{"formula": "ordered BeZn0.5Hg0.5S2", "sg": "No. 111", "xc": "PET-OMat-S (machine-learned potential)", "C44 [GPa]": 45.01, "ν_H": 0.293, "aggregate compressional wave velocity V_P [km s⁻¹]": 5.139, "shear sound speed (polycrystalline) [km s⁻¹]": 2.779, "θ_D from elastic constants [K]": 348.7}
{"formula": "CoTaGe", "sg": "No. 129", "xc": "LDA", "D(E) averaged from about 0.2 eV below to about 0.2 eV above E_F [states/eV per atom]": 0.441}
{"formula": "Sr2CsO6I", "sg": "No. 148", "xc": "SevenNet-l3i5+D3(BJ) (machine-learned potential)", "Hill shear modulus [GPa]": 24.03, "aggregate Young's modulus Y (VRH) [GPa]": 62.67, "C11 [GPa]": 107.4, "C12 [GPa]": 51.53, "C13 [GPa]": 20.32, "C33 [GPa]": 89.49}
{"formula": "Ti2CSi", "sg": "No. 26", "xc": "r2SCAN", "atomic volume [Å3/atom]": 11.8}
{"formula": "PtCaP", "sg": "No. 194", "xc": "PET-OMat-S (machine-learned potential)", "atomic volume [Å3/atom]": 20.3}
{"formula": "ordered Cd0.25Zn0.75S0.5Se0.5", "sg": "No. 38", "xc": "PET-OMat-S (machine-learned potential)", "min. optical phonon freq. at Γ (imag. as negative) [cm^-1]": 43.21}
{"formula": "ordered SrSi1.5Ge0.5O5", "sg": "No. 2", "case": "in the unit cell of Ca2Si3GeO10", "xc": "PBEsol", "min. optical phonon freq. at Γ (imag. as negative) [cm^-1]": 67.47, "relative permittivity ε_r (electronic contribution, averaged over directions)": 3.474, "long-wavelength refractive index n_∞ averaged over polarisation directions": 1.864}
{"formula": "ordered Ge0.25Si0.75", "sg": "No. 156", "case": "-1.2% (0001) biaxial strain", "xc": "WC", "atomic volume [Å3/atom]": 20.3}
{"formula": "Sn2AuAg2", "sg": "No. 156", "case": "at 3 gigapascals", "xc": "PBEsol", "remark": "doubtful: the cells may differ in a second way, such as a distortion that only some of them made, so their differences needn't come from the stated change", "D(E) averaged from about 0.2 eV below to about 0.2 eV above E_F [states/eV per atom]": 0.365}
{"formula": "TaPd3", "sg": "Pmmn", "xc": "rMS-RPBEl", "remark": "doubtful: it includes the strain energy of another functional's geometry", "ΔE_f [eV atom⁻¹]": -0.51, "lab value": "TaPd3 (I4/mmm): formation enthalpy = -144.4 kJ/mol (direct synthesis calorimetry at 1473 K)"}
{"formula": "Ag3SbSe3", "sg": "R3c", "xc": "r2SCAN", "atomic volume [Å3/atom]": 25.1}
{"formula": "Sr2LaAgF8", "sg": "I4/mmm", "xc": "PET-MAD-S 1.6 (machine-learned potential)", "C44 [GPa]": 29.13, "ν_H": 0.322, "aggregate compressional wave velocity V_P [km s⁻¹]": 4.726, "shear sound speed (polycrystalline) [km s⁻¹]": 2.422, "θ_D from elastic constants [K]": 320.6}
{"formula": "ordered Hg0.25Zn0.75S0.5Se0.5", "sg": "No. 6", "case": "+3% axial strain along [100] at fixed cross-section", "xc": "HSE06", "⟨d_NN⟩ [Å]": 2.429, "shortest Zn–neighbor distance in the first coordination shell [Å]": 2.358, "d_max from Zn to its first coordination shell [Å]": 2.559}
{"formula": "cubic hafnia", "sg": "No. 225", "xc": "HSE06", "atomic volume [Å3/atom]": 10.8, "lab value": "volume = 11.15 Å³/atom (diffraction)"}
{"formula": "rock-salt SnTe", "sg": "Fm-3m", "xc": "r2SCAN", "compression modulus [GPa]": 44, "lab value": "bulk modulus = 37.8 GPa (isotropic average of measured elastic constants)"}
{"formula": "AlNiCrTi", "sg": "No. 216", "xc": "AM05", "magnetic moment per atom [μB/atom]": 0.27}
{"formula": "ordered ZnS0.5Te0.5", "sg": "No. 160", "xc": "BEEF-vdW", "atomic volume [Å3/atom]": 25.2}
{"formula": "Rb2TeS2", "sg": "Cmc21", "xc": "r2SCAN", "calculated bandgap energy [eV]": 1.41}
{"formula": "MgZn2CdTe4", "sg": "Pm", "xc": "PBEsol", "shear sound speed (polycrystalline) [km s⁻¹]": 1.810, "θ_D from elastic constants [K]": 192.9}
{"formula": "ZnCuBa2Ge2", "sg": "No. 187", "xc": "PBEsol", "remark": "doubtful", "c-axis electron-phonon resistivity at 300 K [μΩ·cm]": 1023, "electron mean free path at 300 K [nm]": 7.038}
{"formula": "SrHfO3 (strontium hafnate)", "sg": "No. 63", "case": "in the unit cell of SrPtO3", "xc": "HSE06", "calculated lowest direct bandgap [eV]": 4.771, "lab value": "SrHfO3 (Pnma): band gap = 6.1 eV (film, spectroscopic ellipsometry)"}
{"formula": "CoCs2S2F", "sg": "No. 164", "case": "uniaxially strained by +0.75% along [0001]", "xc": "r2SCAN+rVV10", "E(ε) − E(0) [meV/atom]": 0.354, "uniaxial stress (+ tensile, − compressive) [GPa]": 0.711}
{"formula": "rock-salt strontium oxide", "case": "-1.2% (110) biaxial strain", "xc": "PBEsol", "remark": "without LO-TO splitting", "highest optical phonon frequency at Γ [cm^-1]": 234, "lab value": "unstrained SrO (Fm-3m): highest zone-centre phonon = 227 cm⁻¹ (infrared dielectric response)"}
{"formula": "SrAuCuGe2", "sg": "I-4m2", "case": "+2.25% biaxial strain in the (001) plane", "xc": "MS-B86bl", "atomic volume [Å3/atom]": 20.6}
{"formula": "ordered PbS0.25Se0.25Te0.5", "sg": "No. 156", "xc": "PBEsol", "calculated bandgap energy [eV]": 0.76}
{"formula": "ordered AuZn2Ge0.5Si0.5", "sg": "No. 187", "xc": "AM05", "calculated bandgap energy [eV]": 0.00}
{"formula": "K2AgRhF6", "sg": "Fm-3m", "xc": "PBEsol+DMFT", "calculated bandgap energy [eV]": 1.86}
{"formula": "AlScPAs", "sg": "No. 156", "xc": "r2SCAN", "ΔE_f [eV atom⁻¹]": -0.85}
{"formula": "GaAl3P3Sb", "sg": "Amm2", "xc": "MACE-MPA-0 (machine-learned potential)", "ΔE_f [eV atom⁻¹]": -0.41}
{"formula": "Ni4Mn3Co", "sg": "No. 123", "case": "+2.4% axial strain along [110] at fixed cross-section", "xc": "PBEsol", "remark": "not the ground state", "magnetic moment per atom [μB/atom]": 1.02}
{"formula": "SnGa2Te4", "sg": "No. 12", "xc": "HSE06", "calculated bandgap energy [eV]": 0.00}
{"formula": "ordered Ba0.2Sr0.2Ca0.6Te", "sg": "No. 8", "xc": "MACE-MPA-0 (machine-learned potential)", "ΔE_f [eV atom⁻¹]": -1.70}